Computed values

Cs2LiP7 (cesium lithium phosphide) (space group P1, triclinic) by r2SCAN => volume 32 Å³ per atom
BaCu2O4 (barium copper oxide) (space group P4_2/mmc, tetragonal), no spin by r²SCAN+rVV10 => formation energy -1.3 eV per atom
Tl2SeCl6 (space group Fm-3m) by r2SCAN => electronic permittivity by r2SCAN 4.56
MnCN2 (space group R-3m) by HSE06 => net magnetic moment 0.0 μB per atom
Mg(OH)2·3H2O (space group Cc, monoclinic) by r²SCAN+rVV10 => calculated band gap 4.7 eV
NaCu2TaSe4 (sodium copper tantalum selenide) (space group Ama2, orthorhombic), no spin by PBE => density 4.92 g/cm³, cohesive energy 3.99 eV/atom
ZrCrB4 (space group Cmmm) by PBE => net magnetic moment 0.0 μB per atom
GdPS (space group Pnma, orthorhombic) by PBE => shear modulus 56 GPa, Young's modulus 136 GPa
CsPCl6 (space group R-3m, rhombohedral) by r2SCAN => net magnetic moment 0.0 μB per atom
UBe2C2 (uranium beryllium carbide) (space group P-3m1, trigonal) by r2SCAN => formation energy -0.2 eV per atom
Cs2PaUO6 (cesium protactinium uranium oxide) (space group Fm-3m, cubic) by HSE06 => calculated least direct gap 3.82 eV, density 8.16 g/cm³
Fe(OH)3 (space group R-3, rhombohedral) by HSE06 => net magnetic moment 0.0 μB per atom
La2GeCl2 (space group R-3m) by r²SCAN+rVV10 => formation energy -2.0 eV per atom
Mg4SiP4 (space group P-43m, cubic) by r2SCAN => density 2.19 g/cm³, energy above competing phases 338 meV/atom, cohesive energy 3.14 eV/atom
SbF3 (space group C2/m, monoclinic) by r²SCAN+rVV10 => formation energy -2.4 eV per atom [lab value: SbF3 (orthorhombic, Ama2): formation enthalpy -915.5 kJ/mol (298 K)]
BaSeS (space group P213) by HSE06 => calculated least direct gap 2.99 eV
CaPtSi (calcium platinum silicide) (space group P2_1/c, monoclinic) by r2SCAN => calculated band gap 0.0 eV
Ca3Y4As3 (calcium yttrium arsenide) (space group P6_3mc, hexagonal) by the learned potential PET-MAD, at its own relaxed structure and not DFT's => volume in a learned potential, at its own relaxed structure 27.83 Å³ per atom, formation energy in a learned potential, at its own relaxed structures -1.011 eV per atom, energy above rivals in a learned potential, at its own relaxed structures 87 meV per atom
BaTeF6 (space group R-3m, rhombohedral) by r²SCAN+rVV10 => volume 16 Å³ per atom [lab value: BaTeF6 (Fdd2): volume 16.11 Å³/atom (diffraction)]
SrLaCoFeO6 (space group F-43m, cubic) by r²SCAN+U => net magnetic moment 0.6 μB per atom
LiOsB (lithium osmium boride) (space group Fddd, orthorhombic) by r2SCAN => shear modulus 40 GPa, Young's modulus 112 GPa
BaAuTeF (space group Cmme, orthorhombic) by DD-r²SCANH with spin-orbit coupling => excess of the least direct gap over the band gap by DD-r2SCANH 0.01 eV
RbCoF4 (space group P21/c) by r²SCAN+U fit to orders => magnon bandwidth by the fit to orders 42 meV, Curie-Weiss temperature by the fit to orders -324 K, magnon speed by the fit to orders 16.9 km/s, mean-field Néel temperature by the fit to orders 320 K
γ-CuBe, (210) slab by PBE => surface energy 2.0 J/m²
LiSbS2 (space group C2/c, monoclinic) by HSE06 => calculated band gap 0.9 eV
Ti3Re3BeSi2 (titanium rhenium beryllium silicide) (space group P-62m, hexagonal) by PBE => density 10.17 g/cm³, cohesive energy 6.41 eV/atom, states at Fermi level 0.58 per eV per atom
WCoB2 (tungsten cobalt boride) (space group Pnma, orthorhombic) by r2SCAN => density 12.20 g/cm³, energy above competing phases 77 meV/atom, cohesive energy 6.56 eV/atom, states at Fermi level 0.49 per eV per atom
LiNi2In (space group Fm-3m) by r2SCAN => density 7.51 g/cm³, energy above competing phases 84 meV/atom, cohesive energy 3.43 eV/atom, states at Fermi level 0.34 per eV per atom
Tl3BiCl6 (space group P21/c) by a fit to the RPA's screening (on r²SCAN's bands) => inverse range of the screening 1.17 Å⁻¹
CsNaThF6 (cesium sodium thorium fluoride) (space group P-3, trigonal) by r2SCAN => net magnetic moment 0.0 μB per atom
Ir-Sn compound Ir3Sn (space group Pm-3m, cubic) by PBE => net magnetic moment 0.0 μB per atom
RbAuBr4 (rubidium gold bromide) (space group P2_1/c, monoclinic), gap: HSE06, wavelength: 589, thickness: 500 by an independent-particle absorption spectrum (r²SCAN+rVV10, shifted to HSE06's gap) => calculated height of the onset of absorption above the band gap 0.12 eV, spread of the onset of absorption between polarisations 0.04 eV, absorption coefficient at 589 nm 0.00 per μm, limiting solar efficiency of a film 500 nm thick 11.0 %, refractive index at 589 nm 2.43, birefringence at 589 nm 0.368 [lab value: RbAuBr4 (phase not stated): refractive index 2.02 (at 589 nm, middle principal value)]